Computed values

Q: What does optB86b-vdW give for Ga2TeS (space group Pnnm)?
A: The heat of formation is -0.47 eV per atom.

Task: estimate the r²SCAN+rVV10 result for H2 K1 S3 (space group P1, #1).
Answer: heat of formation -0.49 eV per atom

Q: What does optB86b-vdW give for gallium trichloride (space group C2/m, #12)?
A: The heat of formation is -1.25 eV per atom.
When GaCl3 (C2/m) is measured, the formation enthalpy is -525 kJ/mol (298 K, thermochemical tables).

Q: What does DFT (r2SCAN) give for Mg1 Ni4 Sn1 (space group F$\bar{4}$3m, #216)?
A: The heat of formation is -0.11 eV per atom.

Task: estimate the r²SCAN+rVV10 result for Ge1 O3 Sn1 (space group R$\bar{3}$, #148).
Answer: heat of formation -1.72 eV per atom

Task: estimate the DFT (r2SCAN) result for As1 Hf3 S3 (space group P6$_{3}$/m, #176).
Answer: heat of formation -1.51 eV per atom

Task: estimate the DFT (r2SCAN) result for As2 Lu1 Ni4 (space group P4$_{2}$/mnm, #136).
Answer: heat of formation -0.62 eV per atom

Q: What does DFT (PBEsol) give for As2 Ge1 Rh6 Si1 (space group Amm2, #38)?
A: The heat of formation is -0.56 eV per atom.

Task: estimate the r²SCAN+D4 result for Te2SO7 (space group Pmn21).
Answer: heat of formation -1.25 eV per atom

Q: What does DFT (r2SCAN) give for Cl1 Lu1 O4 W1 (space group P4/nmm, #129)?
A: The heat of formation is -2.79 eV per atom.

Task: estimate the DFT (r2SCAN) result for lithium iridate (space group C2/m, #12).
Answer: heat of formation -1.54 eV per atom

Task: estimate the DFT (r2SCAN) result for MnP-type NiSi (space group Pnma).
Answer: heat of formation -0.47 eV per atom
Experimentally, it has a formation enthalpy of -21.41 kcal/mol (298 K).